Simulation summary

Q: What does GGA-PBE give for ordered RuGe₀.₂₅Sn₀.₇₅ (R3)?
A: The atomic volume is 17.3 Å3/atom.

Q: What does DFT-LDA give for ordered Si₀.₃₇₅Ge₀.₆₂₅ (P1)?
A: The atomic volume is 19.6 Å3/atom.

Task: estimate the r²SCAN result for Mg₂Sc (P6₃/mmc).
Answer: atomic volume 23.7 Å3/atom

Q: What does GGA-PBEsol give for half-Heusler TiIrSb (F-43m)?
A: The atomic volume is 19.0 Å3/atom.

Q: What does GGA-PBE give for AgAl₃Co₈Ta₄ (I4/mmm)?
A: The atomic volume is 13.3 Å3/atom.

Task: estimate the MACE-MPA-0 (machine-learned potential) result for Hf₈Lu₃YZr₄ (P-6m2).
Answer: atomic volume 24.2 Å3/atom

Q: What does GGA-PBEsol give for ordered Si₁.₅Ge₁.₅N₄ (C2)?
A: The atomic volume is 10.4 Å3/atom.

Q: What does SevenNet-0 (machine-learned potential) give for Hf₅N₆Nb (C2/m)?
A: The atomic volume is 11.6 Å3/atom.

Q: What does GGA-PBEsol give for ordered Cd₀.₅Hg₀.₅S (R3m)?
A: The atomic volume is 25.0 Å3/atom.

Task: estimate the GGA-PBE result for CoLiO₂ (P4/mmm).
Answer: atomic volume 8.2 Å3/atom
When CoLiO2 (R-3m) is measured, the volume is 8.06 Å³/atom (diffraction).

Task: estimate the PET-OMAD-S (machine-learned potential) result for PtSc₂Zn (Fm-3m).
Answer: atomic volume 17.4 Å3/atom

Task: estimate the PET-OMAD-S+D3(BJ) (machine-learned potential) result for ordered AlAs₀.₅Sb₀.₅ (Pmn2₁).
Answer: atomic volume 25.0 Å3/atom

Q: What does PET-OMat-S+D3(BJ) (machine-learned potential) give for CdHg₅S₆ (P31m)?
A: The atomic volume is 25.8 Å3/atom.

Task: estimate the PET-OMAD-S (machine-learned potential) result for Al₂N₃Sc (Cmc2₁).
Answer: atomic volume 11.5 Å3/atom

Q: What does AM05 give for hcp Ru?
A: The atomic volume is 13.2 Å3/atom.
In the lab, it shows a volume of 13.57 Å³/atom (diffraction).

Task: estimate the PET-OMat-S (machine-learned potential) result for Co3Fe2Ni (Pmm2).
Answer: atomic volume 11.1 Å3/atom

Q: What does EAM (force field) give for Co2Ag (I4/mmm)?
A: The atomic volume is 13.3 Å3/atom.

Task: estimate the AM05 result for P₄Ta (P4/mmm).
Answer: atomic volume 16.3 Å3/atom

Task: estimate the GGA-PBE result for Ga₂NP (P3m1).
Answer: atomic volume 16.1 Å3/atom

Task: estimate the GGA-PBEsol result for Hf₂N₃Ti (Immm).
Answer: atomic volume 10.7 Å3/atom

Q: What does PET-OMat-S+D3(BJ) (machine-learned potential) give for alpha-O₂Pt (P-3m1)?
A: The atomic volume is 12.0 Å3/atom.

Q: What does MACE-MPA-0+D3(BJ) (machine-learned potential) give for ordered Cd₀.₂₅Hg₀.₇₅I₀.₅Br₁.₅ (Pmm2)?
A: The atomic volume is 35.3 Å3/atom.

Task: estimate the GGA-PBEsol result for CHfNW (P3m1).
Answer: atomic volume 11.0 Å3/atom

Q: What does PET-OMat-S+D3(BJ) (machine-learned potential) give for In5GaSe5S (Cm)?
A: The atomic volume is 28.1 Å3/atom.

Task: estimate the SevenNet-l3i5 (machine-learned potential) result for tetragonal HfO₃Sr.
Answer: atomic volume 13.9 Å3/atom

Q: What does GGA-PBEsol give for PtNiSi2 (Pmn21)?
A: The atomic volume is 13.4 Å3/atom.

Q: What does rVV10 give for ordered GaTe₀.₇₅S₀.₂₅ (Cm)?
A: The atomic volume is 29.3 Å3/atom.

Task: estimate the GGA-PBE result for Al₂As₂InP (Imm2).
Answer: atomic volume 24.4 Å3/atom

Q: What does GGA-PBEsol give for B2 AlNi (Pm-3m)?
A: The atomic volume is 11.7 Å3/atom.
When it is measured, the volume is 11.96 Å³/atom (diffraction).

Q: What does AM05 give for K₄O₄Ti (P-1)?
A: The atomic volume is 18.9 Å3/atom.

Q: What does MACE-MPA-0 (machine-learned potential) give for Heusler AlAu₂Mn?
A: The atomic volume is 16.3 Å3/atom.

Q: What does r²SCAN+D3(BJ) give for C₃HfNbTa (Imm2)?
A: The atomic volume is 11.4 Å3/atom.